Simulation summary

Within PBEsol, α-Zn2V2O7 (-1% [001] uniaxial strain) is found to have a static ε_r of 9.8. In experiments on unstrained Zn2V2O7 (C2/c), the static permittivity is 9.67 (polycrystal, microwave dielectric measurement).

Within PBEsol, RbMgSbCl6 (space group No. 149) is found to have a static ε_r of 8.6.

RbHO (space group No. 36) was studied in r2SCAN, where its static ε_r equals 8.6.

ceria (CeO2) (space group Fm-3m) was studied in PBEsol, where its static ε_r equals 28.2. When it is measured, the static permittivity is 22 (ceramic).

Sr4BaS5 (space group I4/mmm) (on the lattice of Sr4PbS5) was studied in PBEsol, where its static ε_r equals 11.7.

SnHfSiGeO7 (space group No. 1) (-2.4% [001] uniaxial strain) was studied in r2SCAN, where its static ε_r equals 20.6.

LaTaO4 (space group No. 36) ((010) in-plane biaxial strain of -1.2%) was studied in PBEsol, where its static ε_r equals 40.4. When unstrained LaTaO4 (monoclinic P21/c) is measured, the static permittivity is 21.2 (ceramic, 300 K, infrared reflectivity fit).

Within PBEsol, SrBa3S4 (space group No. 123) is found to have a static ε_r of 14.7.

ZnInAlS4 (space group No. 82) was studied in PBEsol, where its static ε_r equals 9.0.

SrCa2O3 (space group No. 164) (P = 12 GPa) was studied in r2SCAN, where its static ε_r equals 12.3.

Within r2SCAN, K2YTlI6 (space group No. 146) is found to have a static ε_r of 8.0.

Within r2SCAN+D3(BJ)-ATM, CsHSe (space group P21/m) is found to have a static ε_r of 5.8.